Simulation summary

[LDA] Li2MnCoAs2 in P-4m2, (001) surface, 6.2 Å film (remark: doubtful): net magnetic moment μ = 0.2 Bohr magnetons per atom
[HSE06@PBE] (112̄0) GeSnSSe surface in R3m, No. 160, film 8.0 angstroms in thickness: theoretical energy band gap = 1.4 eV
[AM05] Fe₂Co₂₁B₆ in Fm3̄m, No. 225, neutral interstitial B, vs. pure elements, 29 atoms/cell (remark: doubtful: it includes the strain energy of another functional's geometry): formation energy = -0.7 eV
[PBEsol] (001) hafnium germanate surface in P2/c, No. 13, film 4.9 angstroms in thickness: theoretical direct band gap = 2.630 eV
[HSE06@PBE] AgP2BiSe6 in R-3, sheet, 2 layers: ionisation energy = 6.0 eV
[r2SCAN] (100) perovskite calcium ruthenium trioxide surface, film 8.3 angstroms in thickness: ⟨dNN⟩ = 2.005 Å, z_max − z_min of the slab's atomic positions = 7.467 Å, shortest interatomic distance = 1.827 Å
[MEAM (force field)] (010) CoAl₆ surface in Immm, No. 71, film 5.6 angstroms in thickness: specific surface energy = 1.1 J m-2
[PBEsol] Ti3Nb2N5 in I4/mmm, (110) surface, 6.4 Å film: ⟨dNN⟩ = 2.056 Å, z_max − z_min of the slab's atomic positions = 4.585 Å, shortest interatomic distance = 1.974 Å
[PET-MAD-S 1.6 (machine-learned potential)] (112̄0) bismuth antimonide surface in R3m, No. 160, film 11.1 angstroms in thickness: specific surface energy = 0.6 J m-2
[PBE] delafossite PdCoO2 in R-3m (remark: doubtful): electronic density of states near the Fermi level (within about 0.2 eV) = 0.155 states/eV per atom
[PBE] (101̄0) VNbC₂ surface in R3̄m, No. 166, film 5.3 angstroms in thickness: ⟨dNN⟩ = 1.972 Å, z_max − z_min of the slab's atomic positions = 4.244 Å, shortest interatomic distance = 1.900 Å
[LDA] (0001) A-type lanthanum oxide surface, film 6.2 angstroms in thickness (remark: doubtful: it includes the strain energy of another functional's geometry): specific surface energy = 1.0 J m-2
[PBEsol] CuAu-ordered InGaP₂: a = 3.989 Å, cell length c = 5.693 Å
[PBEsol] B32 sodium thallide: a = 7.479 Å, ρ = 7.219 g/cm^3, ⟨dNN⟩ = 3.239 Å, shortest interatomic distance = 3.239 Å; vs lab value: a = 7.473 Å (B32 (NaTl type))
[PBE] Mn₃Ga in P6̄m2, No. 187 (remark: doubtful): net magnetic moment μ = 0.3 Bohr magnetons per atom; vs lab value: Mn3Ga (D0_22, I4/mmm): saturation moment per atom = 0.1 μB
[PBE] SrPb₃S₂Se₂ in R3̄m, No. 166, Ba incorporated on the Sr sublattice, 1 of 4 replaced: substitution energy E_sub = 0.1 eV
[PBEsol] ZrTiN2 in P4/mmm, (110) surface, 8.9 Å film: electronic density of states near the Fermi level (within about 0.2 eV) = 0.497 states/eV per atom
[MACE-MPA-0 (machine-learned potential)] Cr3Te in Fm-3m: volume = 14 Å3/atom
[HSE06] TiS3 in P21/m: theoretical energy band gap = 1.1 eV; vs lab value: optical gap = 1.07 eV (at an unstated temperature, from the photocurrent's spectrum, on interconnected ribbons)
[MACE-MPA-0 (machine-learned potential)] WMoB4 in R3m: bulk elastic modulus = 342 GPa
[PET-OMAD-S (machine-learned potential)] Co₂GaAs in P2₁, No. 4: volume = 12 Å3/atom
[PBE] B13C2 in R-3m, neutral C-on-B antisite (next to 5 B and 1 C), 30-atom cell, C-rich: formation energy = 0.0 eV
[PBE+D3(BJ)] HfZrSe₂Te₂ in Pm, No. 6, neutral interstitial Se, vs. pure elements, 24 atoms/cell: formation energy = 1.8 eV
[PBEsol] (010) Ni₂SiGe surface in Pmc2₁, No. 26, film 17.0 angstroms in thickness: specific surface energy = 2.3 J m-2